First-principles data

* Ge1 Mn1 Sc1 (P-62m, hexagonal): HISS volume 18.3 Å³ per atom
* CsPbCoH6 (Cm): DFT-r2SCAN volume 14.5 Å³ per atom
* B4 Cr1 Cu1 Nb4 (P4/m, tetragonal): DFT-PBEsol volume 11.2 Å³ per atom
* Er1 I1 Se1 (Pmmn, orthorhombic), +1% (001) biaxial strain: rVV10 (remark: not the ground state) volume 34.8 Å³ per atom
* Hf1 Mg1 O6 Sc2 (R-3, rhombohedral): r²SCAN0 volume 11.9 Å³ per atom
* Cd5 Cu1 (P4/mmm, tetragonal): TM volume 18.9 Å³ per atom
* Co3Ga (Cmcm), spins ferromagnetic: DFT-HSE06 (remark: doubtful: the cell isn't fully relaxed) volume 12.5 Å³ per atom
* C6 Mo1 Si2 Ta2 W1 (Cm, monoclinic), -1.2% (001) biaxial strain: DFT-r2SCAN volume 12.2 Å³ per atom
* PbGe2SeTe2 (Immm): DFT-r2SCAN volume 27.6 Å³ per atom
* A15 Nb3Al (Pm-3n), at 3 GPa: HISS volume 16.9 Å³ per atom
* Al2 C1 Hf6 (Fm-3m, cubic): SevenNet-0 (machine-learned potential) volume 18.8 Å³ per atom
* Ge5 Sn2 Te7 (R-3m, rhombohedral): DFT (LDA) volume 27.1 Å³ per atom
* Ag2CuPO4 (P1), -0.8% uniaxial strain along [001]: SevenNet-l3i5 (machine-learned potential) volume 13.4 Å³ per atom
* 4H-Ge (P63/mmc), +1% uniaxial strain along [0001]: GFN1-xTB (tight binding) volume 24.5 Å³ per atom [measured: unstrained Ge (Fd-3m): volume = 22.63 Å³/atom (298 K, diffraction)]
* Al4 As3 B2 N2 P1 (P1, triclinic), pressurized to 5 GPa: DFT-PBEsol volume 14.3 Å³ per atom
* La3IrNi2Pb3 (P-62m): DFT-r2SCAN volume 23.6 Å³ per atom
* Ge7 Sn1 (P-4m2, tetragonal): PET-OMat-S (machine-learned potential) volume 25.5 Å³ per atom
* Al1 Mo1 O2 (R-3m, rhombohedral): PET-MAD-S 1.6 (machine-learned potential) volume 11.1 Å³ per atom
* Ca2 Mo1 O4 (I4/mmm, tetragonal): DFT-r2SCAN volume 13.0 Å³ per atom
* Hf2 Ni1 Si2 (C2/m, monoclinic), +1.2% (001) biaxial strain: DFT-r2SCAN volume 15.6 Å³ per atom
* Ca1 In2 O6 Si1 (Cc, monoclinic), -2.4% (001) biaxial strain: DFT-r2SCAN volume 12.7 Å³ per atom
* gamma-glycine (C2H5NO2), pressurized to 4 GPa: HSE06+D3 volume 6.9 Å³ per atom [measured: C2H5NO2 (P31) at ambient pressure: volume = 7.84 Å³/atom (295 K, diffraction)]
* O (P41212), at 6 GPa: SCAN+rVV10 volume 11.9 Å³ per atom
* Al7 Mo6 (R-3m, rhombohedral): PET-OMAD-S (machine-learned potential) volume 14.6 Å³ per atom